First-principles data

Task: estimate the MACE-MPA-0 (machine-learned potential) result for Co2ReGa (Fm-3m).
Answer: C11 218.2 GPa, C12 250.4 GPa and C44 108.7 GPa

Q: What does GGA-PBEsol give for LiBPbO4 (I-4)?
A: The calculated direct gap Eg,dir is 1.730 eV.

Q: What does rev-vdW-DF2 give for GaScB2N4 (P3m1) (on the lattice of GaAlB2N4)?
A: The mean nearest-neighbor separation is 1.721 Å and the average distance from the Sc site to its 4 nearest neighbors is 2.032 Å.

Q: What does SevenNet-0 (machine-learned potential) give for Al2GeSiO7 (Cm)?
A: The volume per atom is 10.8 A^3/atom.

Task: estimate the GGA-PBEsol result for In2Si2O7 (C2/m) (+1% equibiaxial strain in (001)).
Answer: maximum distance from Si to its first-shell neighbors 1.647 Å and perpendicular strain ε⊥ along the (001) normal -1.102 %

Task: estimate the GLLB-SC result for ordered In0.5Ga0.5Se (P-6m2).
Answer: directionally averaged hole effective mass (harmonic mean) 0.312 m_e

Task: estimate the GGA-PBEsol result for Ba2SnTiO6 (Amm2) (uniaxially strained by +1.5% along [001]).
Answer: maximum distance from Sn to its first-shell neighbors 2.073 Å and mean strain normal to the load axis -0.266 %

Task: estimate the MACE-MPA-0 (machine-learned potential) result for CuCl (F-43m) (in the CuBr lattice).
Answer: B0 22 GPa
Experiment gives unstrained CuCl (sphalerite, F-43m) a bulk modulus of 39.3 GPa.

Task: estimate the PET-OMAD-S (machine-learned potential) result for Se (Pm-3m).
Answer: B0 76 GPa
In experiments on Se (P3121), the bulk modulus is 9.097 GPa.

Task: estimate the GFN1-xTB (tight binding) result for Pb2SiSe4 (P2_1/c) (-1.5% equibiaxial strain in (001)).
Answer: volume per atom 25.0 A^3/atom
In the lab, unstrained Pb2SiSe4 (P21/c) shows a volume of 27.97 Å³/atom (diffraction).

Q: What does PET-OMat-S (machine-learned potential) give for In2AlSb3 (Cm) (ordered, space group Cm, 44% unlike pairs)?
A: The volume per atom is 34.3 A^3/atom.

Task: estimate the GFN1-xTB (tight binding) result for MoSSe (P6_3mc) (+0.75% equibiaxial strain in (0001)) (remark: doubtful: it relaxed to a cell whose proportions differ from the given one's by over 8%).
Answer: strain energy 1.132 meV/atom and average in-plane normal stress (+ tensile, − compressive) 1.244 GPa

Task: estimate the optB88-vdW result for TiMoN2 (P-6m2) (-1% equibiaxial strain in (10-10)).
Answer: D(E) averaged from about 0.2 eV below to about 0.2 eV above EF 0.358 states/eV per atom and average Fermi velocity 2.111 10⁵ m/s

Q: What does GGA-PBE give for CrIr3 (Pm-3m)?
A: The magnetization M is 0.29 Bohr magnetons per atom.

Task: estimate the GGA-PBEsol result for ScTaV2Re2 (Imm2).
Answer: D(E) averaged from about 0.2 eV below to about 0.2 eV above EF 0.455 states/eV per atom

Q: What does GGA-PBE give for FeCo2Pd (P4mm)?
A: The c-axis Drude plasma frequency is 5.360 eV, the (ρλ)_avg over directions is 7.727 10⁻¹⁶ Ω m², the (ρλ)_ab is 6.389 10⁻¹⁶ Ω m² and the ρ × λ parallel to the c axis is 13.30 10⁻¹⁶ Ω m².

Q: What does GGA-PBEsol give for AuLi2Cl3 (Cmcm)?
A: The electron effective mass m* is 0.59 m_e.

Task: estimate the GGA-PBEsol result for SnZnSe2 (I4/mcm).
Answer: D(E) averaged from about 0.4 eV below to about 0.4 eV above EF 0.406 states/eV per atom

Task: estimate the GLLB-SC result for Ba2SrTi3O9 (Cmmm) (at 5 GPa).
Answer: electron effective mass m* 0.74 m_e

Task: estimate the GGA-PBEsol result for Cs2PdI6 (Fm-3m) (uniaxially strained by +1% along [110]).
Answer: lowest ω_opt(Γ) (< 0 if imaginary) 29.12 cm^-1

Task: estimate the MACE-MPA-0 (machine-learned potential) result for Pb2HfTiO6 (P4/mmm) (at 4 GPa).
Answer: volume per atom 13.2 A^3/atom

Q: What does GGA-PBE give for a free-standing 2D crystal of VMoTe4 (remark: doubtful)?
A: The workfunction is 4.76 eV.

Task: estimate the PBE+U result for ScCu2InO4 (C2/m) (+1.2% equibiaxial strain in (100)).
Answer: volume per atom 14.1 A^3/atom

Task: estimate the DFT-LDA result for Na2CoGaO4 (P-3m1).
Answer: directionally averaged hole effective mass (harmonic mean) 7.003 m_e

Task: estimate the GGA-PBE result for monoclinic ZrO2 (P21/c) (remark: doubtful).
Answer: volume per atom 12.0 A^3/atom
When it is measured, the volume is 11.70 Å³/atom (diffraction).

Q: What does PET-OMat-S (machine-learned potential) give for GaSb2BBi4 (P3m1) (remark: without LO-TO splitting)?
A: The highest Γ-point phonon frequency is 395 cm^-1.

Q: What does SevenNet-0 (machine-learned potential) give for ScYAl2O6 (P-3m1) (remark: without LO-TO splitting)?
A: The highest Γ-point phonon frequency is 807 cm^-1.

Task: estimate the GW (G0W0 from PBEsol) result for t-HfO2 (at 8 GPa).
Answer: calculated direct gap Eg,dir 6.218 eV
When HfO2 (phase not stated) at ambient pressure is measured, the smallest direct gap is 5.9 eV.

Q: What does r²SCAN give for BaNiGeO4 (P2_12_12_1)?
A: The largest on-site spin moment is 1.640 μ_B.

Q: What does DFT-LDA give for Ga3AlNAs3 (Pm)?
A: The D(E) averaged from about 0.2 eV below to about 0.2 eV above EF is 0.039 states/eV per atom.

Q: What does r2SCAN+rVV10 give for GeH2 (P2_12_12_1)?
A: The calculated E_gap is 1.25 eV.

Q: What does r²SCAN give for ZrTi4Nb3N8 (R3m) (+3% [0001] uniaxial strain, lateral dimensions fixed)?
A: The D(E) averaged from about 0.4 eV below to about 0.4 eV above EF is 0.422 states/eV per atom, the strain energy is 13.31 meV/atom and the tension-positive uniaxial stress is 13.37 GPa.